DFT (PBEsol) predicts that cubic Ga2Au (space group #225) has a frequency of the lowest Γ-point optical mode (negative values denote imaginary frequencies) of 145.7 cm-1. DFT (r2SCAN) predicts that cubic TaK2SbO6 (space group #225) has an average electron effective mass of 0.36 m_e. WC predicts that monoclinic Ti2RuHfO8 (space group #12) has a N(E) within ~0.4 eV of E_F of 0.294 states/eV per atom, an electron spin polarization in an energy window around E_F of -61.05 % and a highest spin magnetic moment among all atomic sites of 1.302 μ_B. rev-vdW-DF2 gives trigonal Mo4S2SeTe5 (space group #156) a mean atomic volume of 22.7 Å³ per atom. DFT (PBEsol) predicts that NiAs-type chromium antimonide (space group #194) has a net spin moment of 1.30 Bohr magnetons per atom. DFT (PBE) predicts that rhombohedral Fe4GeSi3 (space group #146) has a total DOS at the Fermi energy of 0.934 states/eV per atom and a highest spin magnetic moment among all atomic sites of 1.027 μ_B. DFT (r2SCAN) predicts that trigonal GaInN2 (space group #156) has an E_f of -0.28 eV atom⁻¹. PW91 predicts that calcite-type titanium borate has a net spin moment of 0.20 Bohr magnetons per atom. PET-OMAD-S (machine-learned potential) gives Pb2STe (space group Pm) a mean atomic volume of 31.0 Å³ per atom. DFT (PBEsol) predicts that MgCd3S2Te2 (space group P3m1) has a theoretical band gap of 0.15 eV. PET-OMat-S (machine-learned potential) gives rhombohedral In3TiO6 (space group #146) (remark: without LO-TO splitting) an ω_max(Γ) of 505 cm-1. SevenNet-l3i5+D3(BJ) (machine-learned potential) predicts that rhombohedral BiSbSe2Te (space group #160) has a Voigt–Reuss–Hill shear modulus of 15.82 GPa, an aggregate Young's modulus Y (VRH) of 40.99 GPa, an elastic constant C11 of 66.56 GPa, an elastic constant C12 of 27.85 GPa, an elastic constant C13 of 24.49 GPa and an elastic constant C33 of 33.79 GPa. PBE+D3(BJ) predicts that monoclinic VHfS4 (space group #12) (spins alternating (001) planes) has a highest spin magnetic moment among all atomic sites of 0.829 μ_B and a ΔE with respect to the FM-initialized state of 43.40 meV per V atom. PET-MAD-S 1.6 (machine-learned potential) predicts that orthorhombic tantalum pentoxide (Ta2O5) (space group #65) (+3% biaxial strain in the (001) plane) has a strain energy of 39.05 meV atom⁻¹ and an average in-plane stress (tensile positive) of 14.17 GPa. hybrid DFT (HSE06) predicts that YAlO3 (space group R-3c) has a theoretical E_g (direct) of 6.803 eV. PBE+D3(BJ) gives rhombohedral BiSb3Pb4O14 (space group #166) (remark: doubtful: it includes the strain energy of another functional's geometry) an E_f of -0.99 eV atom⁻¹. PET-OMat-S (machine-learned potential) predicts that WO3 (space group Pm-3m) (-0.5% biaxial strain in the (001) plane) (remark: without LO-TO splitting) has an ω_max(Γ) of 646 cm-1. Experiment gives unstrained SiC (3C (zinc blende), F-43m) a highest zone-centre phonon of 797.5 cm⁻¹ (292 K, FTIR reflectance). GFN1-xTB (tight binding) gives 3C-silicon carbide (-1.2% uniaxial strain along [001]) (remark: without LO-TO splitting) an ω_max(Γ) of 693 cm-1. DFT (PBE) predicts that NaLiIn2Te2 (space group P-3m1) (on the lattice of NaLiAu2Te2) has a N(E) within ~0.2 eV of E_F of 0.308 states/eV per atom. Measurements on Fe5Si3 (P63/mcm) find a volume of 11.58 Å³/atom (diffraction). PET-OMat-S (machine-learned potential) predicts that xifengite (Fe5Si3) has a mean atomic volume of 11.3 Å³ per atom. PET-OMat-S (machine-learned potential) gives trigonal WSiC2 (space group #156) a bulk modulus of 220 GPa. DFT (r2SCAN) predicts that Rb2NiC2O6 (space group Fdd2) has a highest spin magnetic moment among all atomic sites of 1.650 μ_B. MACE-MPA-0 (machine-learned potential) predicts that trigonal AlGaCu2O4 (space group #164) (+2% biaxial strain in the (0001) plane) (remark: without LO-TO splitting) has an ω_max(Γ) of 714 cm-1. PET-MAD-S 1.6 (machine-learned potential) predicts that cubic AgWK2Cl6 (space group #225) has an E_f of -1.21 eV atom⁻¹. DFT (PBEsol) predicts that VTi3Si4 (space group Pmmm) (-0.5% biaxial strain in the (001) plane) has a distance from V to its farthest first-shell neighbor of 2.791 Å and a strain along the (001) plane normal of 0.458 %. PBE+D3(BJ) predicts that Ga4Te2SeS (space group Pm) has a theoretical E_g (direct) of 0.588 eV. DFT (PBE) gives orthorhombic Ti2V2Er2Si5 (space group #72) a lattice constant a of 8.070 Å, a b-axis lattice constant of 17.41 Å and a cell parameter along the c axis of 5.233 Å. DFT (PBEsol) predicts that orthorhombic NiCo3Si8 (space group #65) (at 5 GPa) has a lattice constant a of 7.456 Å, a b-axis lattice constant of 10.57 Å, a cell parameter along the c axis of 3.733 Å, a density of 5.196 g/cm^3 and an average nearest-neighbor distance of 2.275 Å. In the lab, unstrained Mo2Zr (Fd-3m) shows a volume of 18.20 Å³/atom (diffraction). DFT (LDA) predicts that cubic Laves phase Mo2Zr (+0.8% biaxial strain in the (001) plane) has a mean atomic volume of 17.6 Å³ per atom. DFT (PBEsol) predicts that monoclinic HZO (HfZrO4) (space group #7) (+2.25% uniaxial strain along [001], other dimensions held) has a theoretical band gap of 3.77 eV. PET-OMat-S (machine-learned potential) predicts that monoclinic AlNb4N5 (space group #12) has a mean atomic volume of 10.5 Å³ per atom. PET-OMat-S (machine-learned potential) predicts that cubic Fe4P (space group #221) has a mean atomic volume of 14.1 Å³ per atom.